Hf4N3 [R-3m] by r2SCAN => electrical resistivity at 300 K 34.4 μΩ·cm
NbSiZr [Pnma] by r2SCAN => electrical resistivity at 300 K 38.0 μΩ·cm
Hf4GaN2 [Cmcm] by r2SCAN => electrical resistivity at 300 K 37.6 μΩ·cm
AuCu3-type In3Y by PBEsol => electrical resistivity at 300 K 12.7 μΩ·cm [experimental value: resistivity = 8 μΩ cm (single crystal, 295 K, four-wire resistance)]
Sc2GaAs [Cmcm] by PBEsol => electrical resistivity at 300 K 38.0 μΩ·cm
Ca3Pd7Si4 [C2/m] by r2SCAN => electrical resistivity at 300 K 46.4 μΩ·cm
N3YZr2 [P-3m1] by PBEsol => electrical resistivity at 300 K 15.4 μΩ·cm
Ti5CN4 [R-3m] by r2SCAN => electrical resistivity at 300 K 19.2 μΩ·cm
Ca2InPd2 [C2/c] by r2SCAN => electrical resistivity at 300 K 20.0 μΩ·cm
AlC2Ti3 [P63/mmc] by r2SCAN => electrical resistivity at 300 K 16.9 μΩ·cm [experimental value: resistivity = 39 μΩ cm (295 K)]
MgNd6S8 [Fm-3m] by r2SCAN => electrical resistivity at 300 K 25.0 μΩ·cm
C2GeTi3 MAX phase by r2SCAN => electrical resistivity at 300 K 16.9 μΩ·cm [experimental value: resistivity = 28.6 μΩ cm (ceramic)]
Rh3Sn5Y2 [Cmc21] by PBEsol => electrical resistivity at 300 K 41.9 μΩ·cm [experimental value: resistivity = 48 μΩ cm (polycrystal, 290 K, cast sample)]
ScSnO2 [R-3m] by PBEsol => electrical resistivity at 300 K 11.6 μΩ·cm
In3SnO6 [R-3] by r2SCAN => electrical resistivity at 300 K 16.9 μΩ·cm
O7Sc5 [C2/m] by r2SCAN => electrical resistivity at 300 K 56.2 μΩ·cm
CuGa3 [Immm] by r2SCAN => electrical resistivity at 300 K 12.7 μΩ·cm
Nb5S2Se2 [C2/m] by PBEsol => electrical resistivity at 300 K 71.3 μΩ·cm
Ge2Ru2Tm [I4/mmm] by r2SCAN => electrical resistivity at 300 K 23.7 μΩ·cm
AlTi3N2 [P63/mmc] by r2SCAN => electrical resistivity at 300 K 64.9 μΩ·cm
epsilon-Ag3Sn [Pmmn] by r2SCAN => electrical resistivity at 300 K 9.6 μΩ·cm [experimental value: resistivity = 12.5 μΩ cm (Cu3Ti type (oP8))]
Cu2InPa [Fm-3m] by r2SCAN => electrical resistivity at 300 K 16.5 μΩ·cm
HfZrC [Imma] by r2SCAN => electrical resistivity at 300 K 26.4 μΩ·cm
Al3CaZn [I4mm] by PBEsol => electrical resistivity at 300 K 10.2 μΩ·cm
CInTi2 MAX phase by PBEsol => electrical resistivity at 300 K 11.3 μΩ·cm [experimental value: resistivity = 20 μΩ cm (polycrystal, 295 K)]
In2Pd2Sc [P-3m1] by r2SCAN => electrical resistivity at 300 K 10.0 μΩ·cm
La3N6V2 [I4/mmm] by PBEsol => electrical resistivity at 300 K 70.4 μΩ·cm
Ir2Si2Th [P4/nmm] by r2SCAN => electrical resistivity at 300 K 54.3 μΩ·cm
Hf4MgN5 [I4/m] by r2SCAN => electrical resistivity at 300 K 17.3 μΩ·cm
Mg7Nd2 [R-3m] by r2SCAN => electrical resistivity at 300 K 70.5 μΩ·cm
Ti3Si2 [P4/mbm] by r2SCAN => electrical resistivity at 300 K 31.1 μΩ·cm
Zr6ZnBi2 [P-62m] by r2SCAN => electrical resistivity at 300 K 43.6 μΩ·cm